Computed values

With DFT (r2SCAN), we obtain for Rb2NaAuH6 in I4/mmm a G_VRH of 10.11 GPa, a polycrystalline Young's modulus (Hill) of 24.52 GPa, an elastic constant C11 of 31.35 GPa, an elastic constant C12 of 11.89 GPa and an elastic constant C13 of 6.59 GPa.
In the lab, ScCuS2 (P3m1) shows a band gap of 2.05 eV (powder, diffuse reflection spectroscopy). With revTPSS, we obtain for ScCuS₂ in R-3m a calculated band gap Eg of 1.27 eV.
Calculations on Nb₂Cu in P6₃/mmc with DFT (r2SCAN) yield a mean density of states in a window of roughly ±0.2 eV centred on EF of 0.863 states/eV per atom.
Calculations on Ta₂TiNb₁₂ in I4/m (under uniaxial strain of -2.25% in the [001] direction) with DFT (LDA) yield a mean density of states in a window of roughly ±0.4 eV centred on EF of 1.441 states/eV per atom.
With hybrid DFT (HSE06), we obtain for Ba6SnO8 in Fm-3m (-3% biaxial strain in the (001) plane) a calculated density of 5.939 g/cm^3, a mean nearest-neighbor separation of 2.393 angstrom, a minimum first-shell coordination distance d_min of Sn of 2.130 angstrom, a largest Sn–ligand distance in the first coordination shell of 2.155 angstrom and a perpendicular strain ε⊥ along the (001) normal of 2.519 %.
Calculations on Al₂B₃As₃Sb₂ in Imm2 (under uniaxial strain of +1% in the [010] direction) with DFT (r2SCAN) yield an a of 3.705 angstrom, a cell length b of 3.796 angstrom, a unit cell dimension c of 27.47 angstrom, a calculated density of 4.767 g/cm^3, a mean nearest-neighbor separation of 2.250 angstrom and a minimum first-shell coordination distance d_min of Al of 2.417 angstrom.
With DFT (r2SCAN), we obtain for WRh₃ in Pm-3m a formation energy from the elements of -0.23 eV per atom.
Calculations on CdIn₂SnAs₃P in Cc with PET-OMAD-S (machine-learned potential) yield a polycrystalline transverse sound velocity of 2.143 km s⁻¹ and a Debye temperature ΘD from the average sound velocity of 236.5 K.
With DFT (PBEsol), we obtain for ordered In₀.₇₅Ga₀.₂₅Bi in R-3m a mean atomic volume of 28.7 Å³ per atom.
With DFT (PBEsol), we obtain for Zr₃Pt₄P₄ in I-42m a B0 of 133 GPa.
Calculations on Sn₂BiScSe₂S₃ in Cm with DFT (PBEsol) yield a formation energy from the elements of -0.78 eV per atom.
Calculations on TaPtS2Se2 in Cm with BEEF-vdW (remark: doubtful: it includes the strain energy of another functional's geometry) yield a formation energy from the elements of -0.56 eV per atom.
Calculations on ordered In₀.₆₂₅Ga₀.₃₇₅Se₀.₈₇₅S₀.₁₂₅ in P3m1 (+2.4% equibiaxial strain in (0001), other strain components zero) with HSE06+D3 yield a calculated lowest direct band-gap energy E_dir of 0.954 eV, an E_strain of 8.728 meV per atom and an average in-plane normal stress (+ tensile, − compressive) of 2.111 GPa.
Calculations on Fe₅Al₆ in Immm (biaxially strained by -1% in the (010) plane) with PET-OMat-S (machine-learned potential) yield an E_strain of 1.735 meV per atom and an average in-plane normal stress (+ tensile, − compressive) of -2.182 GPa.
Calculations on TaNb₂Mo₂W₆ in Cm (biaxially strained by -3% in the (100) plane) with DFT (r2SCAN) yield an a of 16.67 angstrom, a cell length b of 3.093 angstrom, a unit cell dimension c of 6.948 angstrom, a calculated density of 15.90 g/cm^3, a mean nearest-neighbor separation of 2.681 angstrom and a minimum first-shell coordination distance d_min of Mo of 2.667 angstrom.
With PBEsol+SOC, we obtain for LuMn₂Sn₂ in I4/mmm (remark: not the ground state) a mean density of states in a window of roughly ±0.2 eV centred on EF of 0.985 states/eV per atom, a maximum local spin moment of 3.379 μB and a largest absolute orbital contribution to an atom's magnetic moment of 0.022 μB.
With vdW-DF2, we obtain for Mg₃La₃Pt₂Zn in P-62m a calculated band gap Eg of 0.00 eV.
Calculations on HfZr₆In in Amm2 with DFT (r2SCAN) yield a mean atomic volume of 22.9 Å³ per atom.
With DFT (PBEsol), we obtain for Ni7Al in Fm-3m a formation energy from the elements of -0.21 eV per atom.
Calculations on MgBeZn₂S₄ in I-42m with DFT (r2SCAN) yield a formation energy from the elements of -1.19 eV per atom.
Calculations on perovskite TlMnF₃ (under uniaxial strain of +2% in the [001] direction) with TASK (remark: doubtful) yield a harmonic mean of the directional hole effective masses of 4.545 m_0.
With DFT (PBEsol), we obtain for Fe₄Co₃PdB₄ in Amm2 ([100], [010] shear strain component = +1.8%) a mean density of states in a window of roughly ±0.4 eV centred on EF of 0.899 states/eV per atom, a spin polarization near EF of -31.80 %, a maximum local spin moment of 1.876 μB, an E_strain of 1.057 meV per atom and a shearing stress of 2.107 GPa.
Calculations on La₃RuSn in Pm-3m with hybrid DFT (HSE06) yield a mean atomic volume of 32.0 Å³ per atom.
Calculations on Ge₁₀SiC in Cm (at 1 GPa) with PET-OMAD-S (machine-learned potential) yield a mean atomic volume of 20.1 Å³ per atom.